Simulation summary

1. S1 Se2 Te1 Ti2 (space group P3m1): PBE+D3(BJ) cell volume per atom 21 Å3/atom
2. InAlO3 (space group R32): MACE-MPA-0+D3(BJ) (machine-learned potential) G_Hill 89.65 GPa, aggregate Young's modulus Y (VRH) 233.1 GPa, elastic stiffness coefficient c11 345.8 GPa, elastic stiffness coefficient c12 163.9 GPa, elastic stiffness coefficient c13 116.6 GPa, elastic stiffness coefficient c33 283.3 GPa
3. Ba1 Ca1 O8 W2 (space group I-4): DFT-r2SCAN bulk elastic modulus 71 GPa
4. Ag1 Cu2 Ni1 (space group I-4m2), (100) surface, film 7.4 angstroms in thickness: r²SCAN+rVV10 electronic density of states near the Fermi level (within about 0.2 eV) 0.558 states/eV per atom
5. Ba2NaAgCu2O4 (space group P-1), Zn substituting for Cu (6-fold site), 1 in 6: DFT-PBE lattice constant a 5.550 angstrom, length of lattice vector b 6.403 angstrom, cell length c 6.962 angstrom, average of the 2 shortest interatomic distances from the doping site 1.820 angstrom, lattice volume change on a per-atom basis 2.450 %
6. S3 Sb4 Se3 (space group P2/m): r²SCAN+D3(BJ) calculated VBM–CBM gap 0.3 eV [measured: S3 Sb4 Se3 (alloy, Pnma): band gap 1.33 eV (nanostructure, optical absorption)]
7. anatase HfO2 (space group I41/amd), (110) surface, 5.6 Å film: BLYP (remark: doubtful: it includes the strain energy of another functional's geometry) surface energy per unit area 1.5 J/m²
8. Mo1 Si4 W1, (100)-oriented slab, approximately 9 Å in thickness, {110}-oriented with respect to the parent tetragonal axes: DFT-PBEsol electronic density of states near the Fermi level (within about 0.2 eV) 0.475 states/eV per atom
9. Cu1 Rh2 S4 (space group I4_1/amd), Sb dopant on a Cu site (Sb_{Cu}), 1 of 4 replaced: DFT-PBEsol lattice constant a 6.977 angstrom, cell length c 9.897 angstrom, average of the 4 shortest interatomic distances from the doping site 2.536 angstrom, lattice volume change on a per-atom basis 4.914 %
10. Fe1 Mn1 (space group P4/mmm), (110) surface, film 8.6 angstroms in thickness: DFT (LDA) (remark: doubtful) WF 4.4 eV
11. Au1 F4 K1 (space group I4/mcm), Se dopant on a F site (Se_{F}), 1 of 16 replaced: HSE06@PBE (remark: doubtful) calculated widest gap in the density of states around EF 1.551 eV
12. As2 Ga5 P3 (space group I-4m2), (100) surface, film 7.9 angstroms in thickness: PBE+D4 conduction band minimum below the vacuum level 4.0 eV
13. Zn5S2Se2Te (space group I-4m2), (100) surface, 6.1 Å film: DFT-PBE calculated VBM–CBM gap 1.5 eV
14. rock-salt ScN (space group Fm-3m), (001) surface, film 13.5 angstroms in thickness: DFT-PBE WF 3.6 eV
15. Al1 Cu2 In1 O4 (space group P-3m1), (11-20) surface, film 4.7 angstroms in thickness: HSEsol calculated Eg (direct) 1.486 eV
16. Cd4TeSe3 (space group P-43m): PET-MAD-S 1.6+D3(BJ) (machine-learned potential) Debye temperature from elastic wave velocities 171.2 K
17. Ge4 S1 Se2 Te1 (space group Pm), neutral Te-on-S antisite (Te_{S}), 32-atom simulation cell: rev-vdW-DF2 average outward breathing displacement of the defect's nearest neighbours 0.251 angstrom, largest displacement of a host atom 0.313 angstrom
18. Cd1 Cl4 Mn1 (space group C2/m), free-standing 2D crystal, 2 ML: rev-vdW-DF2 ionisation energy 6.5 eV
19. ZnHg3Te4 (space group P-43m): RPBE (remark: doubtful: the k-mesh, or the interpolation on it, may be too coarse) G_Hill 11.57 GPa, aggregate Young's modulus Y (VRH) 30.87 GPa, Poisson's ratio νH in the Hill approximation 0.335, speed of sound (longitudinal, polycrystalline) 2.638 km/s, transverse wave speed cT in a polycrystalline solid 1.314 km/s, Debye temperature from elastic wave velocities 132.3 K
20. Al4 Ba1 (space group I4/mmm): PET-OMAD-S (machine-learned potential) cell volume per atom 23 Å3/atom
21. MgZnInAl3O8 (space group Cm): HSE06+D3(BJ)-ATM calculated VBM–CBM gap 4.2 eV
22. C1 Ta2 (space group Fd-3m), (001) surface, film 8.8 angstroms in thickness: DFT (LDA) WF 4.3 eV
23. Ba2 O6 Ru1 Sn1 (space group P4/mmm): DFT-r2SCAN net magnetization 0.2 Bohr magnetons per atom
24. rock-salt HfN (space group Fm-3m), S substituting for N, 1 in 16: MACE-MPA-0 (machine-learned potential) ΔE_sub 2.5 eV